Simulation summary

formula	symmetry	system	method	result	experimental value
GeZrO3	#38	at 1.5 GPa	PBEsol	cell length a 3.951 angstrom; b-axis length 5.767 angstrom; c-axis length 6.017 angstrom; crystal density 5.131 g/cm3; ⟨dNN⟩ 1.943 angstrom; mean distance d_avg of the 5 nearest atoms from the Ge site 2.327 angstrom	-
SnSiO4	#65	-2% (001) biaxial strain	PBEsol	cell length a 6.150 angstrom; b-axis length 6.308 angstrom; c-axis length 2.999 angstrom; crystal density 6.017 g/cm3; ⟨dNN⟩ 1.823 angstrom; d_min(Si–first shell) 1.726 angstrom	-
GdScO3	#62	[100] axis strained uniaxially by +3%	PBE	cell length a 5.957 angstrom; b-axis length 7.933 angstrom; c-axis length 5.475 angstrom; crystal density 6.423 g/cm3; ⟨dNN⟩ 2.145 angstrom; d_min(Sc–first shell) 2.113 angstrom	GdScO3 (orthorhombic perovskite, Pnma): a = 5.745, b = 7.931, c = 5.481 Å (Pnma setting, powder X-ray diffraction, on the paper's own axes); unstrained GdScO3 (perovskite, Pnma): density = 6.638 g/cm³ (from unit-cell volume)
Gd2Ru3Si5	Ibam	-	PBE+U	cell length a 9.692 angstrom; b-axis length 12.16 angstrom; c-axis length 5.646 angstrom	-
TaMoC2	#44	-	PBEsol	cell length a 2.942 angstrom; b-axis length 5.689 angstrom; c-axis length 5.127 angstrom; crystal density 11.64 g/cm3; ⟨dNN⟩ 2.184 angstrom	-
TiIrO4	#65	[001] axis strained uniaxially by +1%	PBEsol	cell length a 6.393 angstrom; b-axis length 6.422 angstrom; c-axis length 3.091 angstrom; crystal density 7.959 g/cm3; ⟨dNN⟩ 1.970 angstrom; d_min(Ir–first shell) 1.968 angstrom	-
RuCu2Al6	I4/mmm	+3% biaxial strain in the (001) plane	PBEsol	cell length a 4.181 angstrom; c-axis length 17.09 angstrom; crystal density 4.338 g/cm3; ⟨dNN⟩ 2.516 angstrom; d_min(Ru–first shell) 2.527 angstrom; distance from Ru to its farthest first-shell neighbor 2.527 angstrom	-
Dy9Mn7Au14	I4mm	-	PBE	cell length a 9.732 angstrom; c-axis length 13.45 angstrom	-
Pb3ZrTi2O9	#6	+2.4% (001) biaxial strain	PBEsol	cell length a 5.921 angstrom; b-axis length 4.062 angstrom; c-axis length 8.801 angstrom; crystal density 7.768 g/cm3; ⟨dNN⟩ 2.019 angstrom; d_min(O–first shell) 1.756 angstrom	-
Si2CGe	#156	-	PBEsol	cell length a 3.379 angstrom; c-axis length 18.05 angstrom; crystal density 3.933 g/cm3; ⟨dNN⟩ 2.052 angstrom; d_min(C–first shell) 1.893 angstrom; distance from C to its farthest first-shell neighbor 2.025 angstrom	-
Ta3VO10	#6	[010] axis strained uniaxially by -1%	PBE	cell length a 3.932 angstrom; b-axis length 3.779 angstrom; c-axis length 12.89 angstrom; crystal density 6.536 g/cm3; ⟨dNN⟩ 1.853 angstrom; d_min(O–first shell) 1.608 angstrom	-
Ga5P2As2Sb	#119	-	PBEsol	cell length a 4.008 angstrom; c-axis length 28.23 angstrom; crystal density 4.998 g/cm3; ⟨dNN⟩ 2.433 angstrom	-
AgLiCuS2	#119	at 2 GPa	PBEsol	cell length a 3.601 angstrom; c-axis length 11.68 angstrom; crystal density 5.320 g/cm3; ⟨dNN⟩ 2.423 angstrom; d_min(Li–first shell) 2.289 angstrom; distance from Li to its farthest first-shell neighbor 2.546 angstrom	-
SiSn	#156	-	r²SCAN	cell length a 4.224 angstrom; c-axis length 21.07 angstrom; crystal density 4.492 g/cm3; ⟨dNN⟩ 2.532 angstrom; closest interatomic contact involving tin 2.589 angstrom	-
Dy4Mn5Co3	#194	-	PBE	cell length a 5.077 angstrom; c-axis length 16.91 angstrom	-
NbMoS4	#164	-1.6% (0001) biaxial strain	r2SCAN+D3(BJ)	cell length a 3.198 angstrom; c-axis length 24.55 angstrom; crystal density 4.844 g/cm3; ⟨dNN⟩ 2.423 angstrom; d_min(S–first shell) 2.406 angstrom; distance from S to its farthest first-shell neighbor 2.441 angstrom	-